Calculated properties

Q: What does r²SCAN give for KNi$_2$GeP [Cm, monoclinic]?
A: The volume is 20 Å³/atom.

Task: estimate the r²SCAN+rVV10 result for Eu$_8$Cl$_{15}$F [P2$_1$/m, monoclinic].
Answer: volume 24 Å³/atom

Task: estimate the GGA-PBE result for antiperovskite Fe$_3$GaN.
Answer: volume 11 Å³/atom

Task: estimate the GGA-PBEsol result for Na2SnS3 [C2/m].
Answer: volume 21 Å³/atom

Q: What does GGA-PBE give for Ta$_2$W$_2$O$_{11}$ [R$\bar{3}$m, rhombohedral]?
A: The volume is 17 Å³/atom.

Task: estimate the r²SCAN result for CsRbKP [P-3m1].
Answer: volume 40 Å³/atom

Task: estimate the r²SCAN result for Na$_2$AgSbS$_4$ [P$\bar{4}$2m, tetragonal].
Answer: volume 27 Å³/atom

Task: estimate the r²SCAN+U result for Hg2WO4 [Pc].
Answer: volume 16 Å³/atom

Task: estimate the r²SCAN+rVV10 result for Sr$_2$P$_2$Se$_6$ [P2$_1$/c, monoclinic].
Answer: volume 27 Å³/atom
As measured, it has a volume of 26.68 Å³/atom (diffraction).

Q: What does GGA-PBE give for LiMg$_2$MnO$_4$ [Cmce, orthorhombic]?
A: The volume is 9 Å³/atom.

Task: estimate the HSE06 result for NaMnF4 [C2/m].
Answer: volume 13 Å³/atom
Measurements on NaMnF4 (P21/c) find a volume of 12.78 Å³/atom (diffraction).

Q: What does r²SCAN+rVV10 give for Na$_2$TcI$_6$ [C2/m, monoclinic]?
A: The volume is 36 Å³/atom.

Task: estimate the r²SCAN+U result for RbLiCrO4 [P31c].
Answer: volume 16 Å³/atom
Experiment gives RbLiCrO4 (P63) a volume of 16.89 Å³/atom (diffraction).

Task: estimate the r²SCAN result for Sr$_2$ScGaO$_5$ [Ima2, orthorhombic].
Answer: volume 14 Å³/atom

Q: What does r²SCAN+D4 give for Ga$_2$SiBr$_6$ [P$\bar{1}$, triclinic]?
A: The volume is 35 Å³/atom.

Q: What does GGA-PBE give for GdScSb [P4/nmm, tetragonal]?
A: The volume is 26 Å³/atom.

Q: What does r²SCAN+U give for Na$_2$NiFeO$_4$ [P2/m, monoclinic]?
A: The volume is 10 Å³/atom.

Q: What does r²SCAN give for Bi$_2$O$_2$(NO$_2$)Cl [Cmm2, orthorhombic]?
A: The volume is 16 Å³/atom.

Q: What does r²SCAN give for Eu3BN2Cl3 [C2]?
A: The volume is 23 Å³/atom.

Task: estimate the r²SCAN result for Rb2SbCl6 [P4/mmm].
Answer: volume 30 Å³/atom
Experiment gives Rb2SbCl6 (Fm-3m) a volume of 28.96 Å³/atom (293 K, diffraction).

Task: estimate the r²SCAN+rVV10 result for CsCaBr3 [Cmcm].
Answer: volume 35 Å³/atom

Task: estimate the r²SCAN result for Cs$_4$CuO$_3$ [Cmcm, orthorhombic].
Answer: volume 32 Å³/atom

Task: estimate the r²SCAN+rVV10 result for BaNiO₂ [Cmcm].
Answer: volume 15 Å³/atom
Experiment gives it a volume of 15.58 Å³/atom (diffraction).

Task: estimate the r²SCAN result for BaLa$_2$Se$_4$ [I$\bar{4}$2d, tetragonal].
Answer: volume 29 Å³/atom